Task: estimate the PET-OMat-S (machine-learned potential) result for AuAg2In in P-6m2.
Answer: elastic tensor component C44 30.49 GPa, VRH Poisson's ratio 0.403, longitudinal wave velocity of the polycrystalline aggregate 2.894 km/s, transverse sound velocity v_t of the polycrystalline aggregate 1.165 km/s and Debye characteristic temperature from elastic data 146.1 K

Task: estimate the GGA-PBEsol result for MoRuSi in F-43m.
Answer: elastic tensor component C44 100.0 GPa, VRH Poisson's ratio 0.343, longitudinal wave velocity of the polycrystalline aggregate 6.551 km/s, transverse sound velocity v_t of the polycrystalline aggregate 3.204 km/s and Debye characteristic temperature from elastic data 426.3 K

Q: What does PET-OMAD-S (machine-learned potential) give for NaSnN in P63mc?
A: The elastic tensor component C44 is 22.20 GPa, the VRH Poisson's ratio is 0.210, the longitudinal wave velocity of the polycrystalline aggregate is 4.720 km/s, the transverse sound velocity v_t of the polycrystalline aggregate is 2.860 km/s and the Debye characteristic temperature from elastic data is 363.4 K.

Q: What does PET-OMAD-S (machine-learned potential) give for Zr2NbCN2 in P3m1?
A: The elastic tensor component C44 is 184.9 GPa, the VRH Poisson's ratio is 0.254, the longitudinal wave velocity of the polycrystalline aggregate is 7.651 km/s, the transverse sound velocity v_t of the polycrystalline aggregate is 4.394 km/s and the Debye characteristic temperature from elastic data is 642.2 K.

Task: estimate the PET-OMAD-S (machine-learned potential) result for HfTiC in R3m.
Answer: elastic tensor component C44 36.39 GPa, VRH Poisson's ratio 0.295, longitudinal wave velocity of the polycrystalline aggregate 4.795 km/s, transverse sound velocity v_t of the polycrystalline aggregate 2.586 km/s and Debye characteristic temperature from elastic data 352.1 K

Q: What does LDA give for rocksalt NbC in Fm-3m?
A: The elastic tensor component C44 is 185.7 GPa, the VRH Poisson's ratio is 0.221, the longitudinal wave velocity of the polycrystalline aggregate is 8.922 km/s, the transverse sound velocity v_t of the polycrystalline aggregate is 5.339 km/s and the Debye characteristic temperature from elastic data is 794.9 K.
Experiment gives it a C44 of 150 GPa (rock salt, single crystal), a Poisson's ratio of 0.22 (experiment of Brown et al. 1966) and a Debye temperature of 637 K (NaCl type, 298 K, diffraction, X-ray Debye-Waller factors).

Task: estimate the PET-OMAD-S (machine-learned potential) result for α-Hf.
Answer: elastic tensor component C44 41.09 GPa, VRH Poisson's ratio 0.294, longitudinal wave velocity of the polycrystalline aggregate 3.372 km/s, transverse sound velocity v_t of the polycrystalline aggregate 1.821 km/s and Debye characteristic temperature from elastic data 216.8 K
Experiment gives it a C44 of 55.7 GPa (hexagonal, single crystal, 293 K), a Poisson's ratio of 0.26 (293 K), a longitudinal speed of sound of 3671 m/s (hcp, 293 K), a transverse speed of sound of 2000 m/s (hcp) and a Debye temperature of 256 K (hcp (α), 0 K).

Task: estimate the PET-MAD-S 1.6 (machine-learned potential) result for YScInN3 in I4mm.
Answer: elastic tensor component C44 122.3 GPa, VRH Poisson's ratio 0.237, longitudinal wave velocity of the polycrystalline aggregate 7.240 km/s, transverse sound velocity v_t of the polycrystalline aggregate 4.250 km/s and Debye characteristic temperature from elastic data 597.1 K

Q: What does PET-MAD-S 1.6 (machine-learned potential) give for B2NP in P-4m2?
A: The elastic tensor component C44 is 221.3 GPa, the VRH Poisson's ratio is 0.180, the H_V (empirical estimate) is 28.10 GPa, the longitudinal wave velocity of the polycrystalline aggregate is 12.31 km/s, the transverse sound velocity v_t of the polycrystalline aggregate is 7.692 km/s and the Debye characteristic temperature from elastic data is 1222 K.

Task: estimate the PET-OMAD-S (machine-learned potential) result for ordered InAs0.75Sb0.25 in P3m1.
Answer: elastic tensor component C44 19.20 GPa, VRH Poisson's ratio 0.308, H_V (empirical estimate) 3.277 GPa, longitudinal wave velocity of the polycrystalline aggregate 3.735 km/s, transverse sound velocity v_t of the polycrystalline aggregate 1.966 km/s and Debye characteristic temperature from elastic data 211.1 K

Q: What does PET-OMAD-S (machine-learned potential) give for stolzite (PbWO4)?
A: The elastic tensor component C44 is 21.61 GPa, the VRH Poisson's ratio is 0.352, the longitudinal wave velocity of the polycrystalline aggregate is 3.449 km/s, the transverse sound velocity v_t of the polycrystalline aggregate is 1.648 km/s and the Debye characteristic temperature from elastic data is 224.6 K.

Q: What does MACE-MPA-0 (machine-learned potential) give for NiRuAl in P3m1?
A: The elastic tensor component C44 is 83.45 GPa, the VRH Poisson's ratio is 0.311, the longitudinal wave velocity of the polycrystalline aggregate is 6.290 km/s, the transverse sound velocity v_t of the polycrystalline aggregate is 3.292 km/s and the Debye characteristic temperature from elastic data is 466.9 K.

Q: What does MACE-MPA-0 (machine-learned potential) give for YAlNAs in P3m1?
A: The elastic tensor component C44 is 7.94 GPa, the VRH Poisson's ratio is 0.402, the longitudinal wave velocity of the polycrystalline aggregate is 4.990 km/s, the transverse sound velocity v_t of the polycrystalline aggregate is 2.017 km/s and the Debye characteristic temperature from elastic data is 247.7 K.

Task: estimate the PET-OMat-S (machine-learned potential) result for Hf2VCN2 in P3m1.
Answer: elastic tensor component C44 169.9 GPa, VRH Poisson's ratio 0.230, longitudinal wave velocity of the polycrystalline aggregate 6.326 km/s, transverse sound velocity v_t of the polycrystalline aggregate 3.748 km/s and Debye characteristic temperature from elastic data 555.8 K

Task: estimate the PET-OMat-S (machine-learned potential) result for TaRhAl2 in P4/mmm.
Answer: elastic tensor component C44 92.02 GPa, VRH Poisson's ratio 0.326, longitudinal wave velocity of the polycrystalline aggregate 5.323 km/s, transverse sound velocity v_t of the polycrystalline aggregate 2.705 km/s and Debye characteristic temperature from elastic data 362.9 K

Task: estimate the MACE-MPA-0 (machine-learned potential) result for ordered NiGe0.5Si0.5 in Pmm2 (remark: doubtful).
Answer: elastic tensor component C44 74.99 GPa, VRH Poisson's ratio 0.344, longitudinal wave velocity of the polycrystalline aggregate 5.603 km/s, transverse sound velocity v_t of the polycrystalline aggregate 2.734 km/s and Debye characteristic temperature from elastic data 395.4 K

Q: What does PET-OMAD-S (machine-learned potential) give for ordered Mg0.5Zn0.5O in R3m?
A: The elastic tensor component C44 is 36.56 GPa, the VRH Poisson's ratio is 0.350, the longitudinal wave velocity of the polycrystalline aggregate is 6.625 km/s, the transverse sound velocity v_t of the polycrystalline aggregate is 3.185 km/s and the Debye characteristic temperature from elastic data is 467.3 K.

Task: estimate the GGA-PBEsol result for half-Heusler HfNiSi.
Answer: elastic tensor component C44 94.63 GPa, VRH Poisson's ratio 0.262, longitudinal wave velocity of the polycrystalline aggregate 5.596 km/s, transverse sound velocity v_t of the polycrystalline aggregate 3.177 km/s and Debye characteristic temperature from elastic data 420.9 K

Task: estimate the PET-OMAD-S (machine-learned potential) result for CuAlTe2 in I-42d.
Answer: elastic tensor component C44 29.75 GPa, VRH Poisson's ratio 0.332, longitudinal wave velocity of the polycrystalline aggregate 3.989 km/s, transverse sound velocity v_t of the polycrystalline aggregate 2.000 km/s and Debye characteristic temperature from elastic data 222.7 K
In the lab, it shows a Debye temperature of 303 K (chalcopyrite).

Q: What does PET-MAD-S 1.6 (machine-learned potential) give for HfVNb2N4 in P-6m2?
A: The elastic tensor component C44 is 154.8 GPa, the VRH Poisson's ratio is 0.220, the longitudinal wave velocity of the polycrystalline aggregate is 7.265 km/s, the transverse sound velocity v_t of the polycrystalline aggregate is 4.351 km/s and the Debye characteristic temperature from elastic data is 657.5 K.

Q: What does PET-OMAD-S (machine-learned potential) give for ordered Sc0.5In0.5N in I-42d?
A: The elastic tensor component C44 is 61.77 GPa, the VRH Poisson's ratio is 0.358, the longitudinal wave velocity of the polycrystalline aggregate is 6.058 km/s, the transverse sound velocity v_t of the polycrystalline aggregate is 2.850 km/s and the Debye characteristic temperature from elastic data is 388.7 K.

Q: What does GGA-PBEsol give for alpha-GeTe in R3m (-2% biaxial strain in the (0001) plane)?
A: The elastic tensor component C44 is 47.60 GPa, the E(ε) − E(0) is 6.987 meV atom⁻¹, the avg. in-plane stress (+ = tension) is -2.167 GPa, the VRH Poisson's ratio is 0.199, the longitudinal wave velocity of the polycrystalline aggregate is 3.754 km/s and the transverse sound velocity v_t of the polycrystalline aggregate is 2.302 km/s.
In experiments on unstrained GeTe (R3m), the Poisson's ratio is 0.27 (resonant ultrasound spectroscopy at room temperature) and the longitudinal speed of sound is 3.3 km/s (polycrystal, resonant ultrasound spectroscopy). In experiments on unstrained GeTe (rhombohedral, R3m), the transverse speed of sound is 1.959 km/s (ceramic, 300 K, ultrasonic flaw detector).

Q: What does PET-MAD-S 1.6 (machine-learned potential) give for HgAl2S4 in I-4?
A: The elastic tensor component C44 is 34.36 GPa, the VRH Poisson's ratio is 0.269, the longitudinal wave velocity of the polycrystalline aggregate is 4.341 km/s, the transverse sound velocity v_t of the polycrystalline aggregate is 2.440 km/s and the Debye characteristic temperature from elastic data is 285.2 K.

Task: estimate the GGA-PBEsol result for B2 CoAl in Pm-3m.
Answer: elastic tensor component C44 154.4 GPa, VRH Poisson's ratio 0.246, longitudinal wave velocity of the polycrystalline aggregate 7.469 km/s, transverse sound velocity v_t of the polycrystalline aggregate 4.337 km/s and Debye characteristic temperature from elastic data 639.7 K
Measurements on CoAl (Pm-3m) find a Debye temperature of 630 K (calorimetric, adiabatic low-temperature calorimetry).

Q: What does PET-MAD-S 1.6 (machine-learned potential) give for RuAu in P-6m2?
A: The elastic tensor component C44 is 57.63 GPa, the VRH Poisson's ratio is 0.413, the longitudinal wave velocity of the polycrystalline aggregate is 4.026 km/s, the transverse sound velocity v_t of the polycrystalline aggregate is 1.548 km/s and the Debye characteristic temperature from elastic data is 210.1 K.

Task: estimate the r²SCAN result for NbWMo2 in Fm-3m.
Answer: elastic tensor component C44 94.35 GPa, intraband plasma frequency ω_p (isotropic average) 7.614 eV, ρ × λ (directional average) 7.416 10⁻¹⁶ Ω m², VRH Poisson's ratio 0.306, longitudinal wave velocity of the polycrystalline aggregate 5.886 km/s and transverse sound velocity v_t of the polycrystalline aggregate 3.114 km/s

Task: estimate the SevenNet-l3i5 (machine-learned potential) result for W3Nb2 in R-3m.
Answer: elastic tensor component C44 59.78 GPa, VRH Poisson's ratio 0.394, longitudinal wave velocity of the polycrystalline aggregate 4.708 km/s, transverse sound velocity v_t of the polycrystalline aggregate 1.973 km/s and Debye characteristic temperature from elastic data 259.4 K

Q: What does LDA give for LuZnSn in F-43m?
A: The elastic tensor component C44 is 26.44 GPa, the VRH Poisson's ratio is 0.317, the longitudinal wave velocity of the polycrystalline aggregate is 3.575 km/s, the transverse sound velocity v_t of the polycrystalline aggregate is 1.849 km/s and the Debye characteristic temperature from elastic data is 222.8 K.

Task: estimate the GGA-PBEsol result for cubic Li3Sb.
Answer: elastic tensor component C44 50.48 GPa and VRH Poisson's ratio 0.179

Q: What does EAM (force field) give for MoTaW2 in P4mm?
A: The elastic tensor component C44 is 126.8 GPa, the VRH Poisson's ratio is 0.300, the longitudinal wave velocity of the polycrystalline aggregate is 5.061 km/s, the transverse sound velocity v_t of the polycrystalline aggregate is 2.707 km/s and the Debye characteristic temperature from elastic data is 355.2 K.

Q: What does PET-OMAD-S (machine-learned potential) give for CuAu-ordered Ga0.5In0.5Sb?
A: The elastic tensor component C44 is 29.86 GPa, the VRH Poisson's ratio is 0.274, the H_V (empirical estimate) is 3.430 GPa, the longitudinal wave velocity of the polycrystalline aggregate is 3.596 km/s, the transverse sound velocity v_t of the polycrystalline aggregate is 2.007 km/s and the Debye characteristic temperature from elastic data is 210.6 K.

Q: What does SevenNet-0 (machine-learned potential) give for NbZrN2 in P4/nmm?
A: The elastic tensor component C44 is 43.76 GPa, the VRH Poisson's ratio is 0.376, the longitudinal wave velocity of the polycrystalline aggregate is 7.042 km/s, the transverse sound velocity v_t of the polycrystalline aggregate is 3.138 km/s and the Debye characteristic temperature from elastic data is 460.9 K.